PBEsol gives InAs (indium arsenide) a K0 of 56 GPa. As measured, it has a bulk modulus of 60 GPa (zincblende).
PBE gives Ga substituting for Si in GeSi2O6 [No. 5] (1 in 8) a substitution energy of 5.56 eV.
PET-OMat-S+D3(BJ) (machine-learned potential) gives a sheet of VSn4S10 [C2/m] (2 layers) a cleavage energy Ecl of 0.35 J/m².
PET-OMat-S (machine-learned potential) predicts that the (100) facet of intermetallic Ir4Pd [No. 12] (11.9 Å film) has an E_surf of 2.42 J/m².
MACE-MPA-0 (machine-learned potential) gives HfNiSi2 (hafnium nickel silicide) [No. 31] a Voigt–Reuss–Hill shear modulus of 66.01 GPa and an E_VRH of 173.3 GPa.
HSE06@PBE predicts that a sheet of orthorhombic GeSe (1 layer) has a calculated energy band gap of 1.49 eV. In experiments on GeSe (Pnma), the band gap is 1.26 eV (nanostructure, 4 layers, diffuse reflectance).
MACE-MPA-0 (machine-learned potential) predicts that ZrSiGe2O8 [No. 10] has a ΔEf of -2.37 eV/atom.
PBEsol gives Mg substituting for In (next to 1 Au, 5 In, 3 Ni and 2 Pd) in intermetallic Pd2Ni2AuIn5 [No. 6] (20% Mg) a density of electronic states g(E) within roughly 0.4 eV on either side of the Fermi level of 0.449 states/eV per atom.